Computed values

When HfVCN in P4/nmm, no. 129 is calculated with AM05, the electronic density of states near the Fermi level (within about 0.2 eV) is 0.441 states/eV per atom. When SnK2Br4 in C2/m, no. 12 is calculated with GGA-PBEsol, the lowest zone-center optical phonon frequency (negative if imaginary) is 42.76 cm-1, the one-third of the trace of the high-frequency dielectric tensor is 3.805 and the directionally averaged long-wavelength refractive index is 1.951. When As3AlN4 in R3m, no. 160 is calculated with HISS (remark: doubtful: it relaxed to a cell whose proportions differ from the given one's by over 8%), the computed direct band gap is 1.480 eV. When HfTe in Pnma, no. 62 is calculated with LDA (VWN), the electronic density of states near the Fermi level (within about 0.2 eV) is 0.350 states/eV per atom. We ran HSE06 on ordered Cd0.6Zn0.4S0.8Se0.2 in R3m, no. 160 and found that its lowest zone-center optical phonon frequency (negative if imaginary) is 29.42 cm-1. When SnGe3O6 in R3 is calculated with HLE16, the directional harmonic mean hole mass ⟨1/mh*⟩⁻¹ is 1.139 m₀. When PdAu in R-3m is calculated with r²SCAN, the electronic density of states near the Fermi level (within about 0.2 eV) is 0.604 states/eV per atom, the mean carrier speed at the Fermi energy is 5.245 10⁵ m/s, the direction-averaged Drude plasma frequency is 6.006 eV, the intraband plasma frequency ωp (E ∥ ab) is 6.135 eV, the bare c-axis plasma frequency ωp,c is 5.739 eV and the mean ρ0 × λ over crystal directions is 9.576 10⁻¹⁶ Ω m². We ran HSE06 on ZnAg2MgCa in F222, no. 22 and found that its computed bandgap is 0.0 eV. When Cu2AlGaO4 in P-6m2 (2 + 2 superlattice) is calculated with r²SCAN, the density ρ is 5.723 g/cm³, the mean NN distance is 1.883 angstrom, the lattice constant a is 2.908 angstrom, the cell parameter along the c axis is 22.81 angstrom, the average distance d_avg from Al to the 6 nearest atoms is 1.927 angstrom and the average distance d_avg from Ga to the 6 nearest atoms is 1.971 angstrom. We ran r²SCAN+D3(BJ)-ATM on ordered AgIn0.5Ga0.5Te2 in I-42m, no. 121 and found that its formation enthalpy is -0.3 eV/atom. When ordered Cd0.75Hg0.25TlCl in I-42m, no. 121 (-1.2% (001) biaxial strain) is calculated with HSE06, the electronic density of states near the Fermi level (within about 0.4 eV) is 0.103 states/eV per atom, the ΔE vs. the undeformed cell is 1.219 meV atom⁻¹ and the ⟨σ∥⟩ (tension positive) is -0.496 GPa. When wolframite-type GaTaO4 in P2/c (-2.4% biaxial strain in the (001) plane) is calculated with B3LYP, the computed bandgap is 5.4 eV. In experiments on unstrained GaTaO4 (P2/c), the band gap is 4.61 eV (powder, diffuse reflectance). When AgCuNb4 in P4mm, no. 99 is calculated with HSE06, the cell volume per atom is 17 Å³ per atom. We ran PET-OMat-S (machine-learned potential) on Al2CuTi in P4/mmm, no. 123 (lattice parameters set to ScCuAl2 values) (remark: without LO-TO splitting) and found that its highest optical phonon frequency at Γ is 304 cm-1. We ran PET-OMat-S (machine-learned potential) on Al2LaBaGe2 in P-3m1, no. 164 and found that its Hill shear modulus is 40.72 GPa, its E_VRH is 97.75 GPa, its elastic stiffness constant C11 is 118.5 GPa, its elastic stiffness constant C12 is 29.96 GPa, its elastic stiffness constant C13 is 31.04 GPa and its elastic stiffness constant C33 is 77.20 GPa. When Fr3HBrCl in C2/m, no. 12 is calculated with r²SCAN+D3(BJ)-ATM, the CBM effective mass is 0.44 m₀. When ordered ZnSe0.5Te0.5 in P3m1, no. 156 is calculated with GGA-PBEsol, the formation enthalpy is -0.5 eV/atom. We ran rev-vdW-DF2 on SrPt2SiAl in I-4m2, no. 119 and found that its formation enthalpy is -0.9 eV/atom. We ran GGA-PBEsol on Pb4MgS5 in R-3m (at 2 GPa) (remark: without LO-TO splitting) and found that its highest optical phonon frequency at Γ is 285 cm-1. We ran Stillinger-Weber (force field) on ordered HgSe0.8Te0.2 in R3m, no. 160 (remark: without LO-TO splitting) and found that its highest optical phonon frequency at Γ is 213 cm-1. When ordered Mg0.25Hg0.75S in P3m1, no. 156 is calculated with r²SCAN (remark: without LO-TO splitting), the highest optical phonon frequency at Γ is 347 cm-1. We ran GGA-PBEsol on YLaTe2F2 in P2/m, no. 10 and found that its formation enthalpy is -2.6 eV/atom. We ran SOGGA11 on CuZnV4C2 in P-6m2, no. 187 and found that its formation enthalpy is -0.4 eV/atom. We ran r²SCAN+D3(BJ)-ATM on Al2PSb in Pmc21 (+1.2% uniaxial strain along [001]) and found that its ΔE vs. the undeformed cell is 1.512 meV atom⁻¹ and its σ (uniaxial, tension positive) is 1.654 GPa. We ran SevenNet-l3i5 (machine-learned potential) on CrW2Si2C5 in P3m1, no. 156 and found that its elastic stiffness constant C11 is 242.8 GPa, its elastic stiffness constant C12 is 338.8 GPa, its elastic stiffness constant C13 is 198.3 GPa, its elastic stiffness constant C33 is 452.7 GPa and its elastic stiffness constant C44 is -363.7 GPa. When NaCuS in P-6m2 is calculated with r²SCAN, the c-axis lattice thermal conductivity at 300 K is 1.720 W/m-K and the isotropic average of the lattice thermal conductivity tensor at 300 K in the absence of isotopic disorder is 2.908 W/m-K. We ran HSE06 on SnAg5 in P2/m, no. 10 and found that its computed bandgap is 0.0 eV. When BeGeN2 in I-42d, no. 122 is calculated with r²SCAN, the directional harmonic mean hole mass ⟨1/mh*⟩⁻¹ is 0.524 m₀, the Hill shear modulus is 153.4 GPa, the E_VRH is 369.2 GPa, the elastic stiffness constant C11 is 333.6 GPa and the elastic stiffness constant C12 is 140.4 GPa. We ran r²SCAN on CuPdLa2Ge2 in P-6m2, no. 187 (at 6 GPa) and found that its cell volume per atom is 21 Å³ per atom. When GaCuNi2 in P4/mmm, no. 123 (lattice parameters set to Pt2CuGa values) is calculated with r²SCAN, the electronic density of states near the Fermi level (within about 0.2 eV) is 0.377 states/eV per atom and the maximum site-projected spin moment is 0.000 Bohr magnetons. When RhAs2 in P21/c is calculated with GGA-PBEsol, the θD from elastic constants is 418.8 K. When CsKH2I4 in I422 is calculated with r²SCAN, the cell volume per atom is 39 Å³ per atom.